Computed values

When BaWO₄ (barium tungsten oxide) [I4₁/a, #88] (pressurized to 6 GPa) is calculated with r2SCAN+rVV10 (remark: doubtful), the orientationally averaged effective hole mass (harmonic average) is 2.623 m_e.
When cubic HfO2 [Fm-3m] is calculated with LAK, the V/N is 11 Å³/atom. Experiment gives HfO2 (Fm-3m) a volume of 11.15 Å³/atom (diffraction).